| Formula | Symmetry | Case | Method | Result | expt. |
|---|---|---|---|---|---|
| Sn2CSi | P-4m2 | - | DFT (LDA) | near-Fermi-level density of states (DOS, window half-width ≈ 0.2 eV) 0.109 states/eV per atom | - |
| cubic TiHfPb2O6 | No. 225 | (001) biaxial strain, ε = -1% | mBJ | electron band mass 1.09 m_e | - |
| trigonal ordered W0.5Mo0.5N | No. 164 | (10-10) biaxial strain, ε = +1% | DFT-PBE | calculated band gap 0.00 eV | - |
| monoclinic GeSi2 | No. 8 | at p = 2 GPa | Tersoff (force field) | average volume per atom 20.4 Å3/atom | - |
| rhombohedral ordered PbS0.5Se0.5 | No. 166 | - | MACE-MPA-0 (machine-learned potential) | average volume per atom 28.7 Å3/atom | - |
| rhombohedral AuCrO2 | No. 166 | at p = 10 GPa | SevenNet-l3i5 (machine-learned potential) | c44 22.07 GPa; Voigt-Reuss-Hill Poisson ratio ν_VRH 0.408; polycrystalline longitudinal elastic wave velocity vl 4.856 km s⁻¹; transverse elastic wave velocity in the polycrystal 1.913 km s⁻¹; elastic Debye temperature θD 283.2 K | - |
| tetragonal VNbO4 | No. 109 | - | DFT-HSE06 | maximum local spin moment 1.465 μB | - |
| orthorhombic Al2GaB3N6 | No. 38 | at p = 2 GPa | PBE+D3(BJ) | first-shell B bond distance (max.) 1.670 Å; volume change -5.343 % | - |
| B20 NiSi | P213 | +2% biaxial strain in the (001) plane | DFT-PBEsol | near-Fermi-level density of states (DOS, window half-width ≈ 0.2 eV) 0.340 states/eV per atom | - |
| vacancy-ordered double perovskite SnCs2Cl6 | - | - | SCAN | average volume per atom 31.0 Å3/atom | volume 30.77 Å³/atom (diffraction) |
| trigonal ordered In0.375Al0.625P | No. 156 | - | DFT-PBEsol | calculated direct band gap 1.275 eV | - |
| tetragonal BiScCa2O6 | No. 123 | at the lattice parameters of Sr2ScBiO6 | DFT-PBE | calculated band gap 0.00 eV | - |
| hexagonal WSSe | No. 187 | - | PBE+D3(BJ) | lattice parameter a 3.215 Å; c-axis length 24.92 Å; D_calc 8.779 g/cm3; mean nearest-neighbour (NN) spacing 2.463 Å | - |
| SrCd2Ge2 | I4/mmm | - | optB88-vdW | heat of formation -0.31 eV per atom | - |
| D023 Al3Zr | No. 139 | +4.5% biaxial strain in (001), no Poisson relaxation | TPSS | near-Fermi-level density of states (DOS, window half-width ≈ 0.2 eV) 0.317 states/eV per atom | - |
| orthorhombic ordered GaAs0.5Sb0.5 | No. 25 | (100) biaxial strain, ε = +2.4% | DFT-PBE | strain-induced change in total energy 10.46 meV atom⁻¹; mean in-plane normal stress in the tension-positive convention 2.552 GPa | - |